Simulation summary

Calculations on PtAgRuTi (Pmmm) with MACE-MPA-0 (machine-learned potential) (remark: without LO-TO splitting) yield a highest optical phonon frequency at Γ of 227 cm^-1.
With rev-vdW-DF2, we obtain for SnY2La (P4/mmm) a ΔE_f of -0.33 eV per atom.
Calculations on HfLa2MgO6 (R-3) with r2SCAN+D3(BJ)-ATM yield a volume per atom of 13.0 Å^3/atom.
With Stillinger-Weber (force field), we obtain for HgCd3SeTe3 (R3m) a Hill shear modulus of 20.21 GPa, an E_VRH of 52.73 GPa, a stiffness matrix element C11 of 74.23 GPa, a stiffness matrix element C12 of 31.46 GPa, a stiffness matrix element C13 of 29.09 GPa and a stiffness matrix element C33 of 77.02 GPa.
Calculations on InAlB2N4 (Pm) (on the lattice of GaAlB2N4) with optB88-vdW yield a calculated band-gap energy of 2.75 eV.
Calculations on PtSO4 (I-4) with r2SCAN (remark: doubtful: two programs disagree under PBEsol) yield an electron effective mass m* of 3.64 m_e.
With MS1, we obtain for Sc4S (R-3m) (at 1 GPa) a near-Fermi-level density of states (DOS, window half-width ≈ 0.2 eV) of 1.236 states/eV per atom.
Calculations on WO3 (Pbcm) (+1.5% axial strain along [100] at fixed cross-section) with HISS+SOC yield a calculated band-gap energy of 3.24 eV. As measured, unstrained WO3 (γ, monoclinic I) has a band gap of 2.6 eV (298 K).
Calculations on Al2Na5 (R-3m) with r2SCAN yield a ΔE_f of 0.11 eV per atom.
With LDA, we obtain for Cd2Hg2SnS5 (Imm2) a volume per atom of 25.9 Å^3/atom.
Calculations on Zn2SrO3 (Immm) with AK13 yield a calculated lowest direct bandgap of 3.140 eV.
With r2SCAN, we obtain for YCo2Ge2 (I4/mmm) an a of 3.923 angstrom, a cell length c of 10.08 angstrom, a density of 7.533 g/cm³, an average nearest-neighbour interatomic distance of 2.463 angstrom, a minimum first-shell coordination distance d_min of Ge of 2.313 angstrom and a maximum distance from Ge to its first-shell neighbors of 2.591 angstrom. In experiments on it, a = 3.97, c = 10.06 Å (ThCr2Si2-type tetragonal, 300 K, powder x-ray diffraction).
With HSE06, we obtain for Zr3Ti3Si2P (P-62m) a near-Fermi-level density of states (DOS, window half-width ≈ 0.2 eV) of 0.269 states/eV per atom.
Calculations on SnHfO4 (Cmmm) (external pressure of 6 GPa) with PBEsol (remark: without LO-TO splitting) yield a highest optical phonon frequency at Γ of 795 cm^-1.
With r2SCAN, we obtain for Ir3Ta (P6_3/mmc) (using the TaNi3 cell parameters) a basal-plane resistivity due to electron-phonon scattering at 300 K of 4.399 μΩ·cm, a phonon contribution to the c-axis resistivity at 300 K of 3.319 μΩ·cm, an e-ph coupling constant of 0.153 and an electron mean free path λ (300 K) of 33.18 nm.
Calculations on Ga2ScLa2 (Immm) with r2SCAN+SOC yield a calculated band-gap energy of 0.00 eV.